First-principles data

| Crystal | Symmetry | Functional | Result | experiment |
|---|---|---|---|---|
| Mn2HSBr | No. 107 | HSE06 | theoretical direct band gap 1.98 eV | - |
| Ga2SiS5 | No. 20 | r²SCAN | theoretical direct band gap 2.53 eV | - |
| shcherbinaite (V2O5) | - | HSE06 | theoretical direct band gap 3.63 eV | smallest direct gap = 2.3 eV (powder, diffuse reflectance) |
| BeF2 | Ia-3d | r²SCAN0 | theoretical direct band gap 11.76 eV; density 2.07 g/cm³; decomposition energy (negative if stable) 10 meV/atom | BeF2 (amorphous): density = 1.98 g/cm³ |
| Na8GeO3N2 | No. 1 | HSE06 | theoretical direct band gap 1.75 eV | - |
| Ba3LaMo3O12 | No. 161 | r²SCAN+U | theoretical direct band gap 1.80 eV | - |
| Li6Mn2ON2S | No. 7 | HSE06 | theoretical direct band gap 2.01 eV | - |
| CuAl2PN4 | No. 121 | r²SCANh | theoretical direct band gap 3.84 eV; density 4.29 g/cm³; decomposition energy (negative if stable) -51 meV/atom | - |
| KZn2Po2 | C2/m | r²SCAN | theoretical direct band gap 0.87 eV | - |
| CuO | No. 66 | HSE06 | theoretical direct band gap 2.80 eV; density 6.71 g/cm³; decomposition energy (negative if stable) 90 meV/atom | CuO (tenorite, C2/c): density = 6.509 g/cm³ (X-ray) |
| Rb2TeI6 | No. 225 | HSE06 | theoretical direct band gap 2.10 eV; theoretical electronic band gap Eg with SOC included 1.49 eV | Rb2TeI6 (P4/mnc): optical gap = 1.46 eV (300 K, diffuse reflectance) |
| BiVO4 | No. 40 | r²SCAN | theoretical direct band gap 3.06 eV | - |
| TiSn3O5 | No. 12 | r²SCAN+rVV10 | theoretical direct band gap 1.18 eV | - |
| AlSbSiO6 | No. 143 | r²SCAN+rVV10 | theoretical direct band gap 1.93 eV | - |
| alpha-SeO2 | - | HSE06 | theoretical direct band gap 5.34 eV | - |
| MgW2N4 | No. 166 | HSE06 | theoretical direct band gap 2.45 eV | - |